First-principles data

With r2SCAN, we obtain for Cd5Mn3Se4Te4 (R3m) (remark: not the ground state) a largest spin moment on one atom of 4.597 μB.

Calculations on Ta4Mo3 (R-3m) (lattice parameters set to V4Mo3 values) with r2SCAN yield a density of states within about 0.2 eV of the Fermi level of 0.462 states/eV per atom.

Calculations on In3Al2AsSb4 (R3m) with PET-OMAD-S (machine-learned potential) yield an elastic constant C44 of 20.09 GPa, a Poisson's ratio (Hill average) of 0.290, a Vickers hardness (empirical estimate) of 3.421 GPa, a longitudinal speed of sound in a polycrystal of 3.858 km/s, a transverse speed of sound in a polycrystal of 2.099 km/s and an elastic Debye temperature of 221.9 K.

With MS-PBEl, we obtain for Cs3Ag2I (P4/mmm) a volume of 52.0 Å³/atom.

Calculations on SnSi3CGe3 (Amm2) with PBEsol yield a calculated band gap of 0.00 eV.

Calculations on WNbMo6 (Amm2) with sX-LDA yield a density of states within about 0.2 eV of the Fermi level of 0.434 states/eV per atom.

Calculations on Zn4Te3Se (P-43m) with PBEsol yield a hole mass (harmonic mean over directions) of 0.183 m_e, a shear modulus (Hill average) of 25.03 GPa, a Young's modulus (Hill average) of 64.92 GPa, a highest zone-centre vibration of the computed cell of 190.3 cm⁻¹, an energy of mixing from ZnTe and ZnSe in the F-43m structure of 16.40 meV/atom and a Poisson's ratio (Hill average) of 0.297.

Calculations on CaZn3SSe3 (P3m1) with r2SCAN yield a density of 4.279 g/cm³, a mean distance to the nearest neighbour of 2.454 Å, a lattice constant a of 4.053 Å, a lattice constant c of 13.78 Å and a mean distance from the Ca site to its 4 nearest neighbours of 2.751 Å.

Calculations on InGa2AlN2As2 (Pm) (pressurized to 4 GPa) with r2SCAN yield a density of states within about 0.2 eV of the Fermi level of 0.119 states/eV per atom.

With PBEsol, we obtain for YRhIn2 (Cmcm) (+1.6% (100) biaxial strain) a volume of 21.3 Å³/atom.

With MS-B86bl, we obtain for Sb2GaN2As (P3m1) a formation energy of 0.47 eV/atom.

With r2SCAN+D3(BJ), we obtain for hexagonal GaP a mean electronic relative permittivity of 9.136 and a long-wavelength refractive index (mean over directions) of 3.022. Measurements on GaP (F-43m) find an electronic permittivity of 9.11 and a refractive index of 3.31.

Calculations on Au2SiSb (R3m) with HSE06 yield a calculated band gap of 0.00 eV.

With TM, we obtain for Ta5Cr (C2/m) a density of states within about 0.2 eV of the Fermi level of 1.197 states/eV per atom.

Calculations on MgLa2SnO6 (R-3) (+2.4% strain along [0001], no Poisson relaxation) with HSE06 yield a lowest optical phonon at the zone centre (negative if imaginary) of -50.74 cm⁻¹.

Calculations on V4SiC2P (P-6m2) with PET-OMAD-S (machine-learned potential) yield a shear modulus (Hill average) of 129.6 GPa, a Young's modulus (Hill average) of 322.8 GPa, an elastic constant C11 of 333.9 GPa, an elastic constant C12 of 110.3 GPa, an elastic constant C13 of 172.0 GPa and an elastic constant C33 of 337.4 GPa.

Calculations on InAl2P2As (P3m1) (+4.5% biaxial strain in the (10-10) plane) with r2SCAN (remark: without LO-TO splitting) yield a highest zone-center phonon frequency of 395 cm-1.

Calculations on ScCu2Au2Sn (Imm2) with r2SCAN+SOC (remark: doubtful: the cell and its end members may not have kept one structure) yield an energy of mixing from ScCu4Sn and ScAu4Sn in the F-43m structure of -53.37 meV/atom.

Calculations on Pd2Ni4ZnCd5 (I4/mmm) (pressurized to 4.5 GPa) with HSE06 yield a calculated band gap of 0.00 eV.

With PBEsol, we obtain for BaZrP2 (R-3m) a volume of 23.8 Å³/atom.

With PET-OMat-S (machine-learned potential), we obtain for AgInSnS4 (I-4) a lowest optical phonon at the zone centre (negative if imaginary) of 49.79 cm⁻¹, a mean lattice thermal conductivity at 300 K of 2.326 W/(m K), a lattice thermal conductivity across the c axis at 300 K of 2.258 W/(m K), a lattice thermal conductivity along the c axis at 300 K of 2.463 W/(m K) and a mean lattice thermal conductivity at 300 K with a single isotope of each element of 2.338 W/(m K).

With PBEsol, we obtain for LaIn3Cu4O8 (R-3m) an elastic constant C33 of 298.7 GPa, an elastic constant C44 of 15.94 GPa, a Poisson's ratio (Hill average) of 0.383, a longitudinal speed of sound in a polycrystal of 5.204 km/s, a transverse speed of sound in a polycrystal of 2.270 km/s and an elastic Debye temperature of 312.6 K.

Calculations on Cu2InGaTe4 (I-42m) (+1% biaxial strain in the (001) plane) with N12 (remark: without LO-TO splitting) yield a highest zone-center phonon frequency of 208 cm-1.

Calculations on VMoPt4 (Pmmm) (lattice parameters set to NbMoPt4 values) with PET-MAD-S 1.6 (machine-learned potential) yield a lowest optical phonon at the zone centre (negative if imaginary) of 67.05 cm⁻¹.

Calculations on LaSc3 (Cmmm) with r2SCAN (remark: doubtful) yield a mean Fermi velocity of 1.835 10⁵ m/s.

With r2SCAN, we obtain for cubic CaSiO3 perovskite (Pm-3m) (-1% axial strain in the [001] direction) a volume of 9.1 Å³/atom. In experiments on unstrained CaSiO3 (P-1), the volume is 13.26 Å³/atom (diffraction).

With HSE06, we obtain for TiNb2N3 (P6_3mc) a calculated band gap of 0.00 eV.

With WC, we obtain for TiMn2Ga (Fm-3m) (remark: doubtful) a density of states within about 0.2 eV of the Fermi level of 0.637 states/eV per atom, a mean Fermi velocity of 1.870 10⁵ m/s, a spin polarisation near the Fermi level of -56.37 % and a largest spin moment on one atom of 1.966 μB.

Calculations on Zr2CrFe3 (R-3m) with SOGGA (remark: not the ground state) yield a density of states within about 0.4 eV of the Fermi level of 1.178 states/eV per atom, a spin polarisation near the Fermi level of -15.40 % and a largest spin moment on one atom of 0.796 μB.

Calculations on Ni5Au (P4/mmm) with r2SCAN+SOC yield a net magnetic moment of 0.58 μB/atom.

With HSE06, we obtain for Ir3Al5 (P2/m) a density of states within about 0.2 eV of the Fermi level of 0.199 states/eV per atom, a shear modulus (Hill average) of 55.84 GPa, a Young's modulus (Hill average) of 147.7 GPa, a Poisson's ratio (Hill average) of 0.323, a longitudinal speed of sound in a polycrystal of 4.763 km/s and a transverse speed of sound in a polycrystal of 2.438 km/s.

With HSE06, we obtain for MgZn2Se3 (Cmc2_1) (lattice parameters set to MgZn2S3 values) a calculated band gap of 3.62 eV.